Compound & Space group & Case & Method & Theoretical VBM–CBM gap [eV] & experimental value \\
\hline
KTaO₃ (potassium tantalate) & R-3, #148 & - & MGGAC & 5.15 & KTaO3 (Pm-3m): band gap 3.6 eV (powder, diffuse reflectance absorption spectroscopy) \\
NaBr₃ (sodium tribromide) & P-1, #2 & - & evGW0@r2SCAN & 4.68 & - \\
Ir4Sn3Pb5 & P-43m & - & optB86b-vdW & 0.00 & - \\
As1 Ga2 O8 Ta1 & Cmmm, #65 & - & PBEsol & 1.05 & - \\
Cs2Te & Fm-3m & - & HSE06 & 2.56 & Cs2Te (Pnma): band gap 3.3 eV \\
Lu2PbI2 & R-3m & - & BEEF-vdW & 0.21 & - \\
hafnium zirconium tin sulfide HfZrSnS₆ & Cm, #8 & - & vdW-DF3-opt1 & 0.52 & - \\
TiSe₂ (titanium diselenide) & I4₁/amd, #141 & - & HSE06 & 0.00 & TiSe2 (P-3m1): band gap 0.07 eV \\
zinc nitride ZnN₆ & C2, #5 & +3% uniaxial strain along [100] & PBEsol & 3.37 & - \\
SnO2 & Ibam & - & DD-r2SCANH & 4.61 & SnO2 (rutile, P42/mnm): band gap 3.8 eV (powder, UV-vis-NIR diffuse reflectance) \\
niobium mercury iodide NbHgI₄ & C2/m, #12 & - & HSE06+D3(BJ) & 0.00 & - \\
Ta-V-Al compound TaVAl & Imma, #74 & - & optB86b-vdW & 0.00 & - \\
magnesium hafnium carbide MgHf₂C & P6₃/mmc, #194 & - & HSE06 & 0.00 & - \\
As2 Cd2 P1 Sb1 Si2 & C2, #5 & - & HSE12s & 1.29 & - \\
Li₂PtH₆ (lithium hexahydridoplatinate(IV)) & Fm-3m, #225 & +3.6% biaxial strain in the (001) plane, other dimensions held & optB88-vdW & 3.01 & - \\
SiO₂ (silica) & Ibam, #72 & -2.4% uniaxial strain along [100] & HSE06 & 7.69 & unstrained SiO2 (phase not stated): band gap 9.0 eV (indirect) \\
barium bismuth tantalum oxide Ba₂BiTaO₆ & C2/m, #12 & +2% biaxial strain in the (100) plane & HSE06 & 3.51 & Ba2BiTaO6 (R-3): band gap 3.2 eV (film, 40 nm, optical absorption) \\
ZrTi2Se6 & P-3m1 & -2.4% uniaxial strain along [1-100] & HSE06+D3(BJ) & 0.00 & - \\
Br1 H1 I1 Y1 & P6₃mc, #186 & at 1 GPa & HSE06+D3 & 4.02 & - \\
niobium platinum silicide NbPtSi & P6₃mc, #186 & on the lattice of HfPtSi & PBEsol+DMFT & 0.00 & - \\
C2 Sb1 Te1 Ti4 & P-6m2, #187 & - & MS2 & 0.00 & - \\
lanthanum nickel aluminum germanide LaNiAl₄Ge₂ & R-3m, #166 & - & HSE06 & 0.00 & - \\
Mo3 S2 Se3 Te1 & P1, #1 & on the lattice of Hf3Se3S2Te & HSE06 & 1.03 & - \\
barium bismuth bromide Ba₂BiBr & C2/m, #12 & - & HSE06 & 1.39 & - \\